Q: What does DFT-PBEsol give for B2 CoAl in Pm-3m?
A: The density of states within about 0.2 eV of the Fermi level is 0.408 states/eV per atom, the shear modulus (Hill average) is 117.2 GPa, the Young's modulus (Hill average) is 292.7 GPa, the elastic constant C11 is 299.8 GPa, the elastic constant C12 is 141.8 GPa and the elastic constant C44 is 152.6 GPa.
In the lab, it shows a Young's modulus of 294 GPa (B2).

Task: estimate the DFT-PBE result for ordered In0.5Ga0.5N in P3m1, No. 156 (-4.5% uniaxial strain along [1-100], other dimensions held) (remark: without LO-TO splitting).
Answer: highest zone-center phonon 656 cm-1

Task: estimate the PET-OMat-S (machine-learned potential) result for C1 N2 Ta2 Ti1 in P-3m1, No. 164.
Answer: elastic constant C44 163.8 GPa, Poisson's ratio (Hill average) 0.303, longitudinal speed of sound in a polycrystal 6.223 km/s, transverse speed of sound in a polycrystal 3.307 km/s and elastic Debye temperature 501.1 K

Task: estimate the DFT-PBE result for Ag1 Mg1 Ti1 Tl1 in F-43m, No. 216.
Answer: density 8.111 g/cm³, mean distance to the nearest neighbour 2.946 Å, lattice constant a 6.803 Å and mean distance from the Ti site to its 8 nearest neighbours 2.946 Å

Q: What does DFT-PBE give for ordered LiCd0.5Zn0.5F3 in R3, No. 146 (-1.5% biaxial strain in the (11-20) plane)?
A: The electron effective mass is 0.53 m_e.

Task: estimate the PBE+U result for Co1 F5 Na2 in C2/c, No. 15.
Answer: volume 13.7 Å³/atom

Task: estimate the LDA (VWN) result for Mo2GaC MAX phase in P63/mmc (-1.2% biaxial strain in the (0001) plane).
Answer: calculated band gap 0.00 eV
As measured, unstrained Mo2GaC (MAX phase, P63/mmc) has a band gap of 0 eV (a metal, no gap).

Q: What does GW (G0W0@LDA) give for 1T-hafnium(IV) selenide?
A: The calculated smallest direct gap is 2.012 eV.
Experiment gives HfSe2 (P-3m1) a smallest direct gap of 2.02 eV (1T, reflectivity).

Q: What does WC give for WC-type tantalum monoarsenide?
A: The volume is 17.2 Å³/atom.

Q: What does r2SCAN+SOC give for ThSi2 in I4/mmm (remark: doubtful)?
A: The density of states within about 0.2 eV of the Fermi level is 0.610 states/eV per atom.

Q: What does DFT-PBEsol give for F2 Hf1 N2 Sn1 in P-4m2, No. 115?
A: The lowest optical phonon at the zone centre (negative if imaginary) is 88.12 cm⁻¹, the mean electronic relative permittivity is 6.172 and the long-wavelength refractive index (mean over directions) is 2.484.

Task: estimate the PET-OMAD-S+D3(BJ) (machine-learned potential) result for Pt1 S4 Zr1 in P2/m, No. 10 (on the lattice of TiPtS4).
Answer: lowest optical phonon at the zone centre (negative if imaginary) -93.67 cm⁻¹

Q: What does LAK give for Nb1 O6 Pb2 Zr1 in P4/mmm, No. 123 (at 8 GPa)?
A: The density of states within about 0.2 eV of the Fermi level is 0.433 states/eV per atom.

Q: What does DFT (LDA) give for Cd1 H4 Pb1 in P4/mmm, No. 123 (at 6 GPa)?
A: The volume is 10.8 Å³/atom.

Q: What does rev-vdW-DF2 give for C2 Hf1 Si1 in R3m, No. 160 (-1% biaxial strain in the (0001) plane)?
A: The volume is 13.0 Å³/atom.

Task: estimate the DFT-PBEsol result for Cr1 O6 Sr2 Ti1 in P4/mmm, No. 123.
Answer: density 5.420 g/cm³, mean distance to the nearest neighbour 2.070 Å, lattice constant a 3.839 Å, lattice constant c 7.714 Å and mean distance from the Ti site to its 6 nearest neighbours 1.933 Å

Task: estimate the DFT-PBE result for C1 N4 Nb3 Zr2 in Immm, No. 71 (-1% biaxial strain in the (001) plane).
Answer: longest distance from Zr to its first shell of neighbours 2.269 Å and strain normal to the (001) plane 0.976 %

Q: What does hybrid DFT (HSE06) give for La1 Li1 O4 Ti1 in P4/nmm, No. 129 (-2.25% biaxial strain in the (001) plane, other dimensions held)?
A: The calculated band gap is 4.04 eV.

Q: What does DFT-PBEsol give for Cs1 O1 Rb1 in F-43m, No. 216 (-1.5% biaxial strain in the (001) plane, other dimensions held)?
A: The static dielectric constant is 12.0.

Task: estimate the DFT-PBEsol result for a freestanding sheet of titanous chloride.
Answer: formation energy -1.69 eV/atom

Q: What does PET-OMat-S (machine-learned potential) give for ordered PdGe0.5Si0.5 in P21, No. 4?
A: The formation energy is -0.37 eV/atom.

Task: estimate the DFT-PBE result for Al1 N2 Zr1 in P-3m1, No. 164.
Answer: density 5.727 g/cm³, mean distance to the nearest neighbour 2.153 Å, lattice constant a 3.016 Å, lattice constant c 5.383 Å and mean distance from the Al site to its 6 nearest neighbours 2.101 Å

Q: What does DFT-PBEsol give for K2 La1 Lu1 Te4 in C2/m, No. 12?
A: The density is 5.289 g/cm³, the mean distance to the nearest neighbour is 3.162 Å, the lattice constant a is 16.39 Å, the lattice constant b is 4.494 Å, the lattice constant c is 7.792 Å and the β of the conventional cell is 99.18 °.

Q: What does DFT-PBE give for Ge1 O6 Si1 Zr1 in P2, No. 3?
A: The calculated smallest direct gap is 4.594 eV.